Calculated properties

Crystal	Space group	Case	Theory	Result	experiment
Sr2HfZrO6	P4/mbm	-	PBE0	theoretical electronic band gap 6.20 eV	-
In2PSb	R3m	-	PBE	electronic density of states near the Fermi level (within about 0.2 eV) 0.046 states/eV per atom	-
octalithium stannate	R-3	-	PBEsol	volume per atom 8.8 Å3/atom	volume 8.77 Å³/atom (diffraction)
trigonal tellurium	-	under biaxial strain of +0.5% in the (0001) plane	PBEsol	theoretical direct band gap 0.215 eV	unstrained Te (P3221): band gap 0.33 eV
InGa	C2/m	-	rSCAN	theoretical electronic band gap 0.00 eV	-
ScY2AlO6	P-6m2	on the lattice of ScIn2AlO6	PBE	avg. NN distance rNN 2.007 Å; average distance from the Y site to its 6 nearest neighbors 2.246 Å	-
Co4NiSi10	I4/m	-	PBEsol	electronic density of states near the Fermi level (within about 0.4 eV) 0.281 states/eV per atom	-
PtGe	F-43m	-	revTPSS	volume per atom 21.5 Å3/atom	PtGe (Pnma): volume 16.08 Å³/atom (diffraction)
MgI2	R-3m	-0.8% biaxial strain in the (0001) plane	SevenNet-l3i5+D3(BJ) (machine-learned potential)	E_strained − E_unstrained 0.786 meV/atom; direction-averaged in-plane stress σip (positive for tension) -0.473 GPa	-
SiGe	I-4m2	under biaxial strain of -1.6% in the (001) plane	PET-OMAD-S (machine-learned potential)	E_strained − E_unstrained 4.410 meV/atom; direction-averaged in-plane stress σip (positive for tension) -2.131 GPa	-
8H-carborundum	-	under biaxial strain of +1% in the (0001) plane	PBEsol	lowest optical-branch frequency at the BZ center (negative for an imaginary mode) 109.4 1/cm; ε∞ (isotropic average) 7.213	unstrained SiC (phase not stated): electronic permittivity 6.7 (approximate)
HfGeO4	P-4m2	-	revPBE	volume per atom 11.1 Å3/atom	HfGeO4 (I41/a): volume 10.34 Å³/atom (diffraction)
GeSnO4	P21/c	under biaxial strain of -0.8% in the (001) plane	PBEsol	theoretical direct band gap 0.515 eV	-
Ga4TeSe2S	P3m1	ε_biax = -3.6% in the (0001) plane, all other strains zero	HSE06@PBE	theoretical electronic band gap 0.83 eV	-
KLiTa2O6	R32	-	PBE	theoretical electronic band gap 2.40 eV	-
ScAl5WO12	P1	-	PBE	me* 3.20 m0	-